Calculations on Bi$_2$FeAlO$_6$ [P4/mmm] (at 6 GPa) with PET-OMat-S (machine-learned potential) yield a volume of 10.8 Å³ per atom.
With SevenNet-l3i5 (machine-learned potential), we obtain for ordered SnS$_{1.75}$Se$_{0.25}$ [R3m] a volume of 24.9 Å³ per atom.
With DFT-PBEsol, we obtain for Ni$_2$InSb [Fm$\bar{3}$m] (at 2 GPa) a volume of 15.4 Å³ per atom.
With DFT-PBEsol, we obtain for fluorite-type Al$_2$Cu a volume of 15.7 Å³ per atom. Measurements on Al2Cu (I4/mcm) find a volume of 14.96 Å³/atom (diffraction).
With SevenNet-l3i5 (machine-learned potential), we obtain for CdPtCl6 [R-3] a volume of 23.5 Å³ per atom.
With DFT-PBE, we obtain for Pb$_2$AlTaO$_6$ [Fm$\bar{3}$m] a volume of 12.4 Å³ per atom.
Calculations on hexagonal MnNiGe [P63/mmc] (+3% uniaxial strain along [1-100]) with RPBE yield a volume of 13.3 Å³ per atom.
With DFT-r2SCAN, we obtain for Pt3PdGeSi3 [Pm] a volume of 15.4 Å³ per atom.
With CHGNet 0.3.0 (machine-learned potential), we obtain for CuPt-ordered Ga$_{0.5}$Al$_{0.5}$As (uniaxial strain ε = -1.5% along [0001]) a volume of 23.5 Å³ per atom.
Calculations on PtAu [Pm$\bar{3}$m] with DFT-PBE yield a volume of 16.8 Å³ per atom.
Calculations on CdSnP2 [R3m] (+1.5% uniaxial strain along [0001]) with PET-OMAD-S (machine-learned potential) yield a volume of 25.5 Å³ per atom.
Calculations on delafossite CuInO$_2$ [R$\bar{3}$m] with PET-OMAD-S (machine-learned potential) yield a volume of 13.7 Å³ per atom. When it is measured, the volume is 13.60 Å³/atom (diffraction).
With DFT-PBEsol, we obtain for B$_{13}$N$_2$ [R$\bar{3}$m] (at 8 GPa) a volume of 6.9 Å³ per atom. Experimentally, B13N2 (R-3m) at ambient pressure has a volume of 7.00 Å³/atom (297 K, diffraction).
Calculations on Mg$_2$CdGe$_3$O$_6$ [Cm] with DFT-PBEsol yield a volume of 14.0 Å³ per atom.
With MACE-MPA-0 (machine-learned potential), we obtain for FeCoPt [C2/m] (+1% (100) biaxial strain) a volume of 13.4 Å³ per atom.
Calculations on WTi$_2$ [I4/mmm] with PET-OMat-S (machine-learned potential) yield a volume of 16.8 Å³ per atom.
Calculations on 15R-ZnS [R3m] with PET-OMat-S (machine-learned potential) yield a volume of 20.2 Å³ per atom. Experiment gives ZnS (R3m) a volume of 19.85 Å³/atom (15-layer polytype, diffraction).
With MACE-MPA-0 (machine-learned potential), we obtain for LaScNb$_2$O$_8$ [I$\bar{4}$] (uniaxial strain ε = +1.5% along [001]) a volume of 13.1 Å³ per atom.
With PET-MAD-S 1.6 (machine-learned potential), we obtain for 4H-Ge [P63/mmc] a volume of 23.0 Å³ per atom. When Ge (Fd-3m) is measured, the volume is 22.64 Å³/atom (298 K, diffraction).
Calculations on LaAlGa$_2$S$_6$ [P4/mmm] with SevenNet-l3i5 (machine-learned potential) yield a volume of 21.2 Å³ per atom.
With r2SCAN+D3(BJ), we obtain for Pt3Se2Te4 [C2/m] (C2/m order with 44% unlike pairs) a volume of 23.5 Å³ per atom.
With DFT (LDA), we obtain for KScBr$_4$ [Cmmm] a volume of 32.2 Å³ per atom.
Calculations on MgPbS$_2$ [P4/mmm] with PET-MAD-S 1.6 (machine-learned potential) yield a volume of 22.9 Å³ per atom.
With SevenNet-l3i5 (machine-learned potential), we obtain for Ta [Im-3m] (+2.4% uniaxial strain along [110]) a volume of 18.4 Å³ per atom. Measurements on unstrained Ta (Im-3m) find a volume of 18.06 Å³/atom (diffraction).
Calculations on ordered MgS$_{0.5}$Se$_{0.5}$ [P$\bar{4}$m2] with DFT (LDA) yield a volume of 23.5 Å³ per atom.
Calculations on Sn$_2$CGe [P$\bar{4}$m2] with DFT-PBEsol yield a volume of 21.6 Å³ per atom.
With DFT-PBE, we obtain for SnSi2O6 [C222] a volume of 16.6 Å³ per atom.
Calculations on TiCoCu$_2$ [P4mm] (+1.5% (001) biaxial strain) with DFT-PBE yield a volume of 12.9 Å³ per atom.
Calculations on ScAlO$_3$ [Imma] with MACE-MPA-0 (machine-learned potential) yield a volume of 9.7 Å³ per atom. As measured, ScAlO3 (Pnma) has a volume of 9.30 Å³/atom (283 K, diffraction).
Calculations on Ag$_2$SiO$_3$ [Cmcm] with DFT-PBE yield a volume of 14.8 Å³ per atom. In experiments on Ag2SiO3 (P212121), the volume is 13.35 Å³/atom (diffraction).
With PBE+D3(BJ), we obtain for ScVF$_6$ [P$\bar{3}$1m] a volume of 14.9 Å³ per atom.
Calculations on Pb$_2$ZrNbO$_6$ [P4mm] with SevenNet-0 (machine-learned potential) yield a volume of 14.6 Å³ per atom.